Calculated properties

crystal	space group	case	experiment	theory	remark	result
Hf2ZnCu	P4/mmm, #123	-	-	LAK	-	density of states within about 0.2 eV of the Fermi level 1.017 states/eV per atom; mean Fermi velocity 2.375 10⁵ m/s
CaInAlGe2	P3m1, #156	-	-	WC	-	density of states within about 0.2 eV of the Fermi level 0.128 states/eV per atom
SrCu2GeP	I4mm	on the lattice of SrPd2GeP	-	DFT-PBEsol	-	density of states within about 0.2 eV of the Fermi level 0.281 states/eV per atom; Drude plasma energy (mean over directions) 4.399 eV; Drude plasma energy (in the basal plane) 4.531 eV; Drude plasma energy (along c) 4.125 eV; resistivity times mean free path, ρλ (mean over directions) 18.26 10⁻¹⁶ Ω m²; resistivity times mean free path, ρλ (in the basal plane) 17.61 10⁻¹⁶ Ω m²
LiFe2SiP	I4mm, #107	-	-	DFT (r2SCAN)	-	density of states within about 0.2 eV of the Fermi level 0.481 states/eV per atom
D03 Mn3Si	-	uniaxial strain ε = -2.4% along [001]	unstrained Mn3Si (D0_3, Fm-3m): ordered moment 0.19 μB (for Mn, 4.2 K, B/D sites)	AM05+SOC	doubtful	density of states within about 0.2 eV of the Fermi level 1.077 states/eV per atom; largest spin moment on one atom 2.135 μB; largest orbital moment on one atom, in size 0.013 μB
WSTe	C2/m, #12	-	-	rVV10	-	density of states within about 0.2 eV of the Fermi level 0.374 states/eV per atom
Ti4CN	I-4m2, #119	-	-	DFT-PBEsol	-	density of states within about 0.2 eV of the Fermi level 0.529 states/eV per atom; Drude plasma energy (mean over directions) 3.512 eV; Drude plasma energy (in the basal plane) 3.449 eV; Drude plasma energy (along c) 3.635 eV; resistivity times mean free path, ρλ (mean over directions) 14.25 10⁻¹⁶ Ω m²; resistivity times mean free path, ρλ (in the basal plane) 14.05 10⁻¹⁶ Ω m²
NiPt	R-3m, #166	+2.25% (10-10) biaxial strain	unstrained Ni0.5Pt0.5 (alloy, Fm-3m): ordered moment 0.28 μB (for Ni, magnetic diffuse neutron scattering)	DFT-PBEsol	-	density of states within about 0.2 eV of the Fermi level 1.511 states/eV per atom; mean Fermi velocity 3.282 10⁵ m/s; spin polarisation near the Fermi level -66.90 %; largest spin moment on one atom 0.785 μB; energy relative to the unstrained cell 16.33 meV/atom; mean in-plane stress, positive in tension 8.567 GPa
MgYAu2Cd2	P-3m1, #164	+1.5% (0001) biaxial strain	-	MS-PBEl	-	density of states within about 0.2 eV of the Fermi level 0.457 states/eV per atom; energy relative to the unstrained cell 6.008 meV/atom; mean in-plane stress, positive in tension 2.946 GPa
Ni3In2Ge	P6/mmm, #191	-0.8% (11-20) biaxial strain	-	hybrid DFT (HSE06)	-	density of states within about 0.2 eV of the Fermi level 0.385 states/eV per atom; energy relative to the unstrained cell 0.951 meV/atom; mean in-plane stress, positive in tension -1.213 GPa
Mg4LaY	F-43m, #216	-4.5% (110) biaxial strain	-	vdW-DF-C09	-	density of states within about 0.2 eV of the Fermi level 0.952 states/eV per atom; energy relative to the unstrained cell 30.17 meV/atom; mean in-plane stress, positive in tension -4.406 GPa
CaPtAsN	P4/nmm, #129	-	-	hybrid DFT (HSE06)	-	density of states within about 0.2 eV of the Fermi level 0.358 states/eV per atom
Nb5Mo	Cmmm, #65	-	-	TM	-	density of states within about 0.2 eV of the Fermi level 1.266 states/eV per atom
LaCuZn2Al	Imm2, #44	-	-	HSE12s	-	density of states within about 0.2 eV of the Fermi level 0.631 states/eV per atom
Z-phase TaCrN	P4/nmm	+1% biaxial strain in the (100) plane	-	DFT-PBEsol	-	density of states within about 0.2 eV of the Fermi level 0.340 states/eV per atom; energy relative to the unstrained cell 3.799 meV/atom; mean in-plane stress, positive in tension 5.547 GPa
IrGe2	Fm-3m, #225	-	-	DFT (LDA)	-	density of states within about 0.2 eV of the Fermi level 0.391 states/eV per atom
Nb4Mo3Pt	Pmmm	-	-	DFT (r2SCAN)	-	density of states within about 0.2 eV of the Fermi level 0.646 states/eV per atom
NbNiSn	F-43m, #216	-	-	HSE12s	-	density of states within about 0.2 eV of the Fermi level 0.721 states/eV per atom; mean Fermi velocity 3.611 10⁵ m/s; shear modulus (Hill average) 74.20 GPa; Young's modulus (Hill average) 193.2 GPa; elastic constant C11 263.4 GPa; elastic constant C12 112.1 GPa
Cu2CdSnSeTe3	Cm, #8	uniaxial strain ε = +3% along [010]	-	DFT (LDA)	-	density of states within about 0.2 eV of the Fermi level 0.046 states/eV per atom; energy relative to the unstrained cell 4.722 meV/atom; uniaxial stress, positive in tension 1.831 GPa
HfGaSe	P4/nmm, #129	-	-	optB86b-vdW	-	density of states within about 0.2 eV of the Fermi level 0.454 states/eV per atom
ZrRuNiMg	F-43m, #216	-	-	optB88-vdW	-	density of states within about 0.2 eV of the Fermi level 0.376 states/eV per atom; mean Fermi velocity 3.353 10⁵ m/s
RhPt3	Pm-3m, #221	-	-	DFT (r2SCAN)	-	density of states within about 0.2 eV of the Fermi level 1.706 states/eV per atom; mean Fermi velocity 3.584 10⁵ m/s; Drude plasma energy (mean over directions) 8.150 eV; resistivity times mean free path, ρλ (mean over directions) 3.745 10⁻¹⁶ Ω m²
CaMgCu	P4/nmm, #129	-	-	TM	-	density of states within about 0.2 eV of the Fermi level 0.580 states/eV per atom
W2VSi2C5	P3m1	-	-	SCAN+rVV10	-	density of states within about 0.2 eV of the Fermi level 0.304 states/eV per atom
Ti2IrSi5	C222, #21	-	-	rev-vdW-DF2	-	density of states within about 0.2 eV of the Fermi level 0.479 states/eV per atom
Bi2PS	R-3m, #166	cell parameters taken from Bi2AsS	-	DFT-PBEsol	-	density of states within about 0.2 eV of the Fermi level 0.469 states/eV per atom; mean Fermi velocity 8.435 10⁵ m/s
YbRu2Si2	I4/mmm, #139	-	-	DFT-PBEsol	-	density of states within about 0.2 eV of the Fermi level 0.291 states/eV per atom
SrCaLa2Cu	P4/mmm, #123	-	-	SG4	-	density of states within about 0.2 eV of the Fermi level 1.685 states/eV per atom
Mo5Nb3	P4/mmm, #123	-	-	MS-PBEl	-	density of states within about 0.2 eV of the Fermi level 0.479 states/eV per atom
NbB4	Immm, #71	-	-	DFT (r2SCAN)	-	density of states within about 0.2 eV of the Fermi level 0.292 states/eV per atom
TiAl5	C2/m	on the lattice of NiAl5	-	mBEEF	-	density of states within about 0.2 eV of the Fermi level 0.608 states/eV per atom
CoAlSi	P21/m	-	-	LAK	-	density of states within about 0.2 eV of the Fermi level 0.443 states/eV per atom